Calculated properties

Compound  Space group  Case  experimental value  Theory  Remark  Volume [Å3/atom]
SrO  P63/mmc  -2% biaxial strain in the (11-20) plane  unstrained SrO (Fm-3m): volume = 14.99 Å³/atom (diffraction)  DFT-LDA  -  15.7
Pt3S4  C2/m, no. 12  -  -  SCAN+rVV10  -  16.9
BeHgZn2Se4  R3m, no. 160  -  -  PET-OMAD-S (machine-learned potential)  -  22.4
HfRhIn5  P4/mmm  -  -  HSE06 hybrid DFT  -  21.5
Al2PAs  R3m, no. 160  -  -  DFT-LDA  -  21.2
Lu2AlNbO7  Cm, no. 8  biaxially strained by +0.8% in the (001) plane  -  LAK  -  14.6
ScTaP2  P4/mmm  -  -  r2SCAN meta-GGA  -  17.0
Ag2AlGaSe4  I-4, no. 82  -  -  GGA-PBEsol  -  24.2
MnCo2Sn  I4/mmm, no. 139  -  MnCo2Sn (Fm-3m): volume = 13.57 Å³/atom (diffraction)  GGA-PBEsol  not the ground state  12.8
HgSc4P4Te  R3m  -  -  MS0  -  20.7
PdFe2CoNi  P4mm, no. 99  -  -  PET-OMat-S (machine-learned potential)  -  12.3
NaAu3HfTe4  P-43m, no. 215  biaxially strained by +2.4% in the (001) plane  -  GGA-PBEsol  -  30.7
orthorhombic CaTiO3  Pnma  -  volume = 11.18 Å³/atom (diffraction)  r2SCAN meta-GGA  -  11.1
Ti4Co3IrP4  P-43m  -  -  r2SCAN meta-GGA  -  14.0
Ag4TeO5  I4  -  -  r2SCAN meta-GGA  -  13.7
Zr3W2  I4/mmm  -0.8% uniaxial strain along [001]  -  OFR2  -  19.3
Zr4N3  Cmmm, no. 65  biaxially strained by +2.4% in the (001) plane  -  PET-OMAD-S (machine-learned potential)  -  13.9
Ag2CdZn3Ga2S8  P1  +1.5% uniaxial strain along [010]  -  SevenNet-0 (machine-learned potential)  -  22.0
PdSn3P4  I-42m  -  -  GGA-PBEsol  -  23.9
HfPdP  P-62m, no. 189  -  -  GGA-PBEsol  -  15.3
NaLi2YP2  P-3m1, no. 164  -  -  r2SCANh  -  17.4
CuAlSnSe4  Imma, no. 74  -  -  PET-OMat-S (machine-learned potential)  -  22.9
La3Cu2Cd4  C2/m, no. 12  -  -  r2SCAN meta-GGA  -  24.8
NbW7  P4/mmm, no. 123  -  -  SevenNet-0 (machine-learned potential)  -  16.4
VSnPtSe6  Cm  spins alternating (010) planes  -  rVV10  -  23.4
arsenic monosulfide  C2/c, no. 15  pressure: 3 GPa  AsS (C2/c) at ambient pressure: volume = 25.36 Å³/atom (diffraction)  CHGNet 0.3.0+D3(BJ) (machine-learned potential)  doubtful: it relaxed to a cell whose proportions differ from the given one's by over 8%  19.7
VBr2I  Ama2  spins parallel  -  rev-vdW-DF2  -  29.8
HfNb5AlN7  I4mm  -  -  GGA-PBEsol  -  10.4
SrCu2SnSb2  P-3m1, no. 164  -  -  MS-PBEl  -  24.7
Ga6AsP5  C222, no. 21  -  -  r2SCAN meta-GGA  -  20.6
V6CrRu  Cmmm  -  -  r2SCAN meta-GGA  -  12.9
CaLu2O4  Fd-3m  -  CaLu2O4 (Pnma): volume = 13.29 Å³/atom (diffraction)  MACE-MPA-0+D3(BJ) (machine-learned potential)  -  14.7